In experiments on AsPO4 (Pnma), the volume is 12.71 Å³/atom (diffraction). Calculations on monoclinic AsPO4 [P2_1, no. 4] with r2SCAN yield a volume of 13 Å³/atom. Calculations on cubic Lu2RhIr [Fm-3m, no. 225] with r2SCAN yield a density of 14.46 g/cm³, an energy above competing phases of -8 meV/atom, a cohesive energy of 6.34 eV/atom and a states at Fermi level of 0.30 per eV per atom. In experiments on CdTiO3 (R-3), the band gap is 3.98 eV (film, 125.07 nm, UV-Vis transmission). Calculations on ilmenite cadmium metatitanate with HSE06 yield a computed least direct gap of 4.76 eV. With r²SCAN, averaged at 300 K, we obtain for tetragonal CaPbS2 [P4/mmm, no. 123] a mean hole mass of 0.14 mₑ. Calculations on tetragonal Li6Au3In2Sb [I-4m2, no. 119] with r²SCAN, from the optical spectrum yield a plasma energy of the free electrons of 5.48 eV. Calculations on cubic V3Fe3C [Fd-3m, no. 227] with r2SCAN yield a density of 6.90 g/cm³, an energy above competing phases of 93 meV/atom, a cohesive energy of 5.30 eV/atom and a states at Fermi level of 0.72 per eV per atom. Calculations on tetragonal LiCaOsH6 [I-4m2, no. 119] with r2SCAN yield a formation energy of -0.3 eV/atom. With HSE06, we obtain for hexagonal RbAcO2 [P6_3/mmc, no. 194] a computed least direct gap of 4.72 eV, a density of 6.69 g/cm³ and an energy above competing phases of 5 meV/atom. In experiments on KAg3Se2 (C2/m), the volume is 23.98 Å³/atom (diffraction). With r²SCAN+rVV10, we obtain for monoclinic KAg3Se2 [C2/m, no. 12] a volume of 23 Å³/atom. With r²SCAN+rVV10, we obtain for Ti2Ga [P63/mmc] (remark: the magnetic order is undecided) a magnetic moment of 0.2 μB/atom. With PBE, we obtain for rhombohedral Nb2B2C [R-3m, no. 166] a computed band gap of 0.0 eV. With r2SCAN, we obtain for A15 Nb3Ge [Pm-3n] (remark: the magnetic order is undecided) a largest atomic moment of 0.09 μB, a magnetisation of 0.09 T, a size of the spin polarisation at Fermi level of 9 % and a lead of parallel spins over the best other order of 1 meV per magnetic atom. As measured, AuSn4 (phase not stated) has a formation enthalpy of -9.25 kcal/mol, or -0.0802 eV/atom (298.15 K). Calculations on tetragonal AuSn4 [P4/mcc, no. 124] with PBE yield a formation energy of 0.0 eV/atom. Calculations on tetragonal CsTaN2 [I-42d, no. 122] with r²SCAN+rVV10 yield a computed Kane energy of the transition across the least direct gap of 3.43 eV. With PBEsol, we obtain for hexagonal YCuSi [P6_3/mmc, no. 194] a formation energy of -0.7 eV/atom. Calculations on rhombohedral Zr3Ni16Ru4P6 [R3m, no. 160] with r2SCAN yield a density of 8.41 g/cm³, a cohesive energy of 5.33 eV/atom and a states at Fermi level of 0.423 per eV per atom.